DFT results

| Crystal | Symmetry | Case | lab value | Method | Remark | Result |
|---|---|---|---|---|---|---|
| ScPd2Ga4 | R-3m, #166 | -2% strain applied along the [11-20] axis | - | PET-OMAD-S (machine-learned potential) | - | strain energy 1.971 meV per atom; σ_uniaxial (tensile > 0) -1.814 GPa |
| Mg2In3GaO8 | R-3m, #166 | - | - | SevenNet-0 (machine-learned potential) | without LO-TO splitting | highest phonon wavenumber at q = 0 (without LO–TO splitting) 586 cm-1 |
| TlFeCl6 | R-3 | - | - | SCAN | - | maximum atom-resolved spin moment 3.947 μB |
| Cd2Hg3Se5 | R3m, #160 | - | - | HSE06 | - | calculated electronic band gap 0.35 eV |
| C2H6Zn | P21/c, #14 | 2 GPa | - | rVV10 | without LO-TO splitting | highest phonon wavenumber at q = 0 (without LO–TO splitting) 3054 cm-1 |
| UPdZn | P-62m | - | - | BEEF-vdW | not the ground state; doubtful: it includes the strain energy of another functional's geometry | formation energy -0.24 eV atom⁻¹ |
| Ni3Au | I4/mmm | - | - | PBEsol | - | average volume per atom 12.1 Å^3/atom |
| Al5P4Sb | R3m, #160 | - | - | WC | - | D(E) averaged from about 0.2 eV below to about 0.2 eV above EF 0.041 states/eV per atom |
| Zr4C2SbS | P-6m2 | - | - | HISS | - | average volume per atom 16.4 Å^3/atom |
| cubic PbHfO3 | Pm-3m | - | - | HSE06 | - | onset of the high-absorption region (α ≥ 10/μm) 4.195 eV; R at 589 nm 17.47 %; optical constant n at 589 nm 2.436; optical extinction coefficient at a wavelength of 589 nm 0.000; optical constant n at 193 nm 2.641; optical extinction coefficient at a wavelength of 193 nm 1.302 |
| B2 MgY | - | - | volume = 27.20 Å³/atom (diffraction) | BLYP | - | average volume per atom 28.0 Å^3/atom |
| BeZn6Se7 | R3m, #160 | - | - | PET-OMat-S (machine-learned potential) | - | wavenumber of the lowest-lying optical phonon at the Brillouin zone centre (negative if imaginary) 29.83 cm-1 |
| Hf2Co3Ni4 | C2/m, #12 | - | - | r2SCAN | - | shortest bond length from Ni to its first coordination sphere 2.373 Å; maximum distance from Ni to its first-shell neighbors 2.742 Å |
| In5AlAs2P4 | P1, #1 | (010) in-plane biaxial strain of -0.5% | - | r2SCAN | - | average volume per atom 25.5 Å^3/atom |
| Ni6AlGaSi4 | P6/mmm, #191 | - | - | HSE06 | - | stiffness matrix element C33 360.9 GPa; stiffness matrix element C44 74.69 GPa; Hill-averaged Poisson ratio 0.284; polycrystalline longitudinal elastic wave velocity vl 6.923 km s⁻¹; transverse sound velocity vt of the polycrystalline aggregate 3.800 km s⁻¹; elastic Debye temperature θD 538.7 K |
| Al3B4Sb5As2 | Imm2, #44 | - | - | PBEsol | - | formation energy 0.26 eV atom⁻¹ |
| Ba2Al2O5 | P4/mmm | - | - | rigid-ion Morse (force field) | without LO-TO splitting | highest phonon wavenumber at q = 0 (without LO–TO splitting) 730 cm-1 |
| Lu2AlNbO7 | Cm, #8 | ε_biax = +1.6% in the (001) plane, all other strains zero | - | LAK | - | harmonic average of the effective mass of holes over crystal directions 3.573 mₑ; strain energy 6.451 meV per atom; average in-plane stress (tensile positive) 5.109 GPa |
| BeHg3S4 | P-43m | - | - | BLYP | - | average volume per atom 24.6 Å^3/atom |
| CdGeTeO6 | P312 | - | - | PBEsol | - | formation energy -1.39 eV atom⁻¹ |
| Co2O3 | Ia-3, #206 | - | - | r2SCAN | - | wavenumber of the lowest-lying optical phonon at the Brillouin zone centre (negative if imaginary) 211.7 cm-1 |
| Hf3NbN | Pm-3m, #221 | - | - | r2SCAN | - | average volume per atom 17.5 Å^3/atom |
| C14H8N2 | P21, #4 | 1.5 GPa | - | r2SCAN+rVV10 | doubtful: this method may have relaxed the cell to another structure than the given one | electron effective mass 2.10 mₑ |
| Pt2CoAl3 | P4/mmm, #123 | - | - | r2SCAN | - | average volume per atom 13.3 Å^3/atom |